How well do first-principles methods describe Sn(IO3)4 (P-1)?

### Band gap
| source | value | notes |
|---|---|---|
| lab | 3.96 eV | - |
| r2SCAN+rVV10 | 3.33 eV | calculated |
| hybrid DFT (HSE06) | 4.21 eV | calculated |

### Volume
| source | value | notes |
|---|---|---|
| lab | 15.65 Å³/atom | 296 K, diffraction |
| r2SCAN+rVV10 | 15.35 Å³/atom | calculated |